We ran MACE-MPA-0 (machine-learned potential) on Al7PAs6 (space group R3m) and found that its V/N is 23.0 Å³ per atom. We ran PET-OMAD-S (machine-learned potential) on rhombohedral BIn2N5Sc2 (space group R3m) and found that its lowest Γ-point phonon frequency excluding acoustic modes (imaginary reported as negative) is -549.3 cm^-1. We ran r2SCAN on Ru3NiSi4 (space group R3) and found that its near-Fermi-level density of states (DOS, window half-width ≈ 0.2 eV) is 0.616 states/eV per atom. When orthorhombic O5Ta2 (space group Cmmm) is calculated with HSE06, the theoretical min. direct gap is 4.159 eV. In the lab, O5Ta2 (Amm2) shows a band gap of 4.0 eV (powder, diffuse reflectance). We ran HSE06 on hexagonal SZn (space group P6_3mc) (under 5 GPa) and found that its cell parameter a is 3.758 Å, its unit-cell parameter c is 42.99 Å, its density is 4.309 g/cc, its average nearest-neighbor distance is 2.301 Å, its shortest Zn–neighbor distance in the first coordination shell is 2.301 Å and its maximum distance from Zn to its first-shell neighbors is 2.307 Å. In the lab, SZn (wurtzite, P63mc) at ambient pressure shows a density of 4088 kg/m³ (298 K). We ran PBEsol on rhombohedral Cu2I6LaNa (space group R-3) (remark: doubtful) and found that its harmonic average of the effective mass of holes over crystal directions is 1.048 m_e. When tetragonal AsLaPd2Sb (space group P4/nmm) is calculated with HSE06, the theoretical band gap is 0.00 eV. When monoclinic Be2F5K (space group C2) ([001] axis strained uniaxially by -0.5%) is calculated with HSE06, the cell parameter a is 8.074 Å, the unit cell dimension b is 4.505 Å, the unit-cell parameter c is 6.043 Å, the density is 2.304 g/cc, the average nearest-neighbor distance is 1.673 Å and the shortest F–neighbor distance in the first coordination shell is 1.489 Å. When rhombohedral Al4Cu2Fe (space group R3m) is calculated with PBEsol, the formation energy is -0.25 eV per atom. We ran PBEsol on Gd2CN2O2 (space group P-3m1) (-0.75% biaxial strain in the (0001) plane) and found that its strain along the (0001) plane normal is 0.587 %. When tetragonal Ag2Bi2O4Se2Zr (space group I4/mmm) (-1.5% isotropic strain within the (001) plane) is calculated with r2SCAN, the harmonic average of the effective mass of holes over crystal directions is 0.550 m_e, the 50th-percentile optical transition energy is 4.444 eV, the strain energy is 6.758 meV per atom and the mean biaxial stress (tension positive) is -4.272 GPa. We ran rev-vdW-DF2 on tetragonal Al8Nb (space group I4/mmm) and found that its theoretical band gap is 0.00 eV.